We ran SevenNet-0 (machine-learned potential) on Ga4Pt4YLa (space group P4mm, No. 99) (m/n superlattice, m = 1, n = 1) and found that its average volume per atom is 19 Å³/atom.

When CuAl2 (I4/mcm) is measured, the volume is 14.96 Å³/atom (diffraction). We ran HSE06 on fluorite-type CuAl2 (space group Fm-3m) and found that its average volume per atom is 16 Å³/atom.

When Ti2Pd2SiGe (space group Pmn21) is calculated with PBEsol, the average volume per atom is 15 Å³/atom.

We ran PBEsol on BiIn4Au4Sb (space group P-3m1, No. 164) (m/n superlattice, m = 2, n = 2) and found that its average volume per atom is 24 Å³/atom.

We ran PET-OMat-S (machine-learned potential) on PbSnPt10 (space group Pmma, No. 51) (m/n superlattice, m = 2, n = 2) and found that its average volume per atom is 17 Å³/atom.

Measurements on CdTe (F-43m) find a volume of 34.01 Å³/atom (diffraction). When cadmium telluride (space group P6_3/mmc, No. 194) is calculated with PBEsol, the average volume per atom is 27 Å³/atom.

When WLi2S3 (space group R-3c, No. 167) is calculated with PBEsol, the average volume per atom is 15 Å³/atom.

When Cu2Gd (space group Imma, No. 74) is calculated with r²SCAN, the average volume per atom is 18 Å³/atom.

When TiZrCo4Si4 (space group P4/mmm, No. 123) (m/n superlattice, m = 1, n = 1) is calculated with PBEsol, the average volume per atom is 13 Å³/atom.

We ran PBEsol on Y10BC (space group P2/m, No. 10) (m/n superlattice, m = 1, n = 1) and found that its average volume per atom is 27 Å³/atom.

When Sc4Os3Ru3Co2 (space group R-3m) (1 + 1 superlattice) is calculated with HSE06, the average volume per atom is 16 Å³/atom.

When Ga2Al2Se3STe2 (space group Pm, No. 6) (m/n superlattice, m = 2, n = 2) is calculated with HSE06, the average volume per atom is 28 Å³/atom.

We ran PBEsol on CdZnPt4Ca4 (space group Pmmm, No. 47) (m/n superlattice, m = 1, n = 1) and found that its average volume per atom is 21 Å³/atom.

We ran BEEF-vdW on TaNbB4 (space group P6/mmm) (1 + 1 superlattice) and found that its average volume per atom is 9 Å³/atom.

We ran PBEsol on ordered Nb3Te0.5S0.5 (space group F4_132, No. 210) (m/n superlattice, m = 2, n = 2) and found that its average volume per atom is 17 Å³/atom.

We ran PBEsol on AgAuNiRhMg4 (space group P3m1, No. 156) (m/n superlattice, m = 3, n = 3) and found that its average volume per atom is 16 Å³/atom.

When MoTaC2 (space group P-6m2, No. 187) (m/n superlattice, m = 2, n = 2) is calculated with MACE-MPA-0 (machine-learned potential), the average volume per atom is 11 Å³/atom.

We ran r²SCAN on Ti2AgAu (space group P2/m) (2 + 2 superlattice) and found that its average volume per atom is 17 Å³/atom.

Experiment gives MnRh (Pm-3m) a volume of 14.20 Å³/atom (diffraction). When MnRh (space group Pm-3m) is calculated with r²SCAN, the average volume per atom is 14 Å³/atom.

We ran PBEsol on Ga4Co4CaSr (space group F222, No. 22) (m/n superlattice, m = 1, n = 1) and found that its average volume per atom is 17 Å³/atom.

We ran HSE06 on PtFeNb2Ta2 (space group Cmme, No. 67) (m/n superlattice, m = 1, n = 1) and found that its average volume per atom is 16 Å³/atom.

We ran PET-OMat-S (machine-learned potential) on Ti2CaSrO6 (space group P4/mmm, No. 123) (m/n superlattice, m = 1, n = 1) and found that its average volume per atom is 12 Å³/atom.

When Fe2SiSe (space group Cmcm, No. 63) is calculated with PBEsol, the average volume per atom is 13 Å³/atom.

When MgAgCaSr (space group Pm, No. 6) (m/n superlattice, m = 1, n = 1) is calculated with PBEsol, the average volume per atom is 31 Å³/atom.